Simulation summary

| Compound | Symmetry | Theory | Remark | Result | expt. |
|---|---|---|---|---|---|
| Ba2MgP2 | Cmc2_1 | r2SCAN+D4 | - | hole effective mass mh* harmonically averaged over directions 0.568 m0 | - |
| Zn5S3SeTe | Imm2 | EV93 | doubtful | hole effective mass mh* harmonically averaged over directions 0.524 m0 | - |
| K2Li2SnTe4 | C222 | GGA-PBEsol | - | hole effective mass mh* harmonically averaged over directions 0.763 m0; G_VRH 3.95 GPa; polycrystalline Young's modulus (Hill) 10.68 GPa; Hill-averaged Poisson ratio 0.353; isotropic aggregate VP 2.093 km/s | - |
| Cs2Ge2O3 | R-3m | DFT-LDA | - | hole effective mass mh* harmonically averaged over directions 0.211 m0; G_VRH 24.22 GPa; polycrystalline Young's modulus (Hill) 58.86 GPa; elastic stiffness coefficient c11 116.6 GPa; elastic stiffness coefficient c12 30.69 GPa | - |
| YLuGa2Te6 | Cm | r2SCAN+D3(BJ) | - | hole effective mass mh* harmonically averaged over directions 0.347 m0; ω_max(Γ) of the simulation cell 224.2 cm⁻¹; enthalpy of mixing ΔH_mix from the Cmc21 end members LuGaTe3 and YGaTe3 0.440 meV atom⁻¹ | - |
| Mg2Cd2SeTe3 | Fmm2 | GGA-PBEsol | - | hole effective mass mh* harmonically averaged over directions 0.305 m0; G_VRH 13.20 GPa; polycrystalline Young's modulus (Hill) 35.75 GPa; Hill-averaged Poisson ratio 0.354; isotropic aggregate VP 3.500 km/s | - |
| AgGaP2S6 | C2 | DFT-LDA | - | hole effective mass mh* harmonically averaged over directions 0.714 m0 | - |
| GaSb4As5 | Cm | r2SCAN+D4+SOC | doubtful | hole effective mass mh* harmonically averaged over directions 0.742 m0 | - |
| NaN3 | I4/mcm | MGGAC | - | hole effective mass mh* harmonically averaged over directions 1.506 m0 | - |
| LiVN2 | I-42d | DFT-LDA | - | hole effective mass mh* harmonically averaged over directions 1.266 m0 | - |
| Cd2Mg3ZnTe6 | P1 | GGA-PBEsol | - | hole effective mass mh* harmonically averaged over directions 0.280 m0; G_VRH 13.78 GPa; polycrystalline Young's modulus (Hill) 37.06 GPa; ω_max(Γ) of the simulation cell 258.9 cm⁻¹; enthalpy of mixing ΔH_mix from the Imm2 end members CdZn2Te3 and CdMg2Te3 4.939 meV atom⁻¹; Hill-averaged Poisson ratio 0.344 | - |
| InGaTe2S | Cm | r2SCAN+D3(BJ) | - | hole effective mass mh* harmonically averaged over directions 0.395 m0; ω_max(Γ) of the simulation cell 319.8 cm⁻¹; enthalpy of mixing ΔH_mix from the Cmc21 end members InGaS3 and InGaTe3 61.23 meV atom⁻¹ | - |
| NaC2O2 | C2/m | r²SCAN | - | hole effective mass mh* harmonically averaged over directions 2.861 m0 | - |
| BeZnTe2 | P3m1 | r²SCAN | - | hole effective mass mh* harmonically averaged over directions 0.333 m0 | - |
| Cu2CdCl4 | P-42m | GFN1-xTB (tight binding) | doubtful | hole effective mass mh* harmonically averaged over directions 4.509 m0 | - |
| SrThCl6 | R-3 | r²SCAN | doubtful | hole effective mass mh* harmonically averaged over directions 3.857 m0 | - |
| MgSiO3 | R32 | GGA-PBEsol | - | hole effective mass mh* harmonically averaged over directions 2.696 m0; G_VRH 129.1 GPa; polycrystalline Young's modulus (Hill) 323.0 GPa; elastic stiffness coefficient c11 378.4 GPa; elastic stiffness coefficient c12 149.9 GPa | MgSiO3 (Pnma): shear modulus = 177 GPa (Brillouin scattering); MgSiO3 (phase not stated): Young's modulus = 90 GPa (ceramic) |
| BaCa2S3 | P-3m1 | GLLB-SC | - | hole effective mass mh* harmonically averaged over directions 0.673 m0 | - |
| K2Mg3PbP4 | C222 | GGA-PBEsol | doubtful: the gap is so narrow that the bands may be inverted | hole effective mass mh* harmonically averaged over directions 0.628 m0 | - |
| Os4Si3Ge | R3 | SCAN | - | hole effective mass mh* harmonically averaged over directions 0.812 m0 | - |
| Na2SnGeI6 | R3 | r²SCAN | - | hole effective mass mh* harmonically averaged over directions 0.391 m0; G_VRH 4.14 GPa; polycrystalline Young's modulus (Hill) 10.34 GPa; elastic stiffness coefficient c11 12.72 GPa; elastic stiffness coefficient c12 5.07 GPa; elastic stiffness coefficient c13 4.35 GPa | - |
| KNaSnPbBr6 | R3 | LAK | - | hole effective mass mh* harmonically averaged over directions 0.541 m0 | - |
| Ra2ZnWO6 | Fm-3m | r²SCAN | - | hole effective mass mh* harmonically averaged over directions 1.020 m0 | - |
| BaSnS2 | Pm | r²SCAN | - | hole effective mass mh* harmonically averaged over directions 0.376 m0 | - |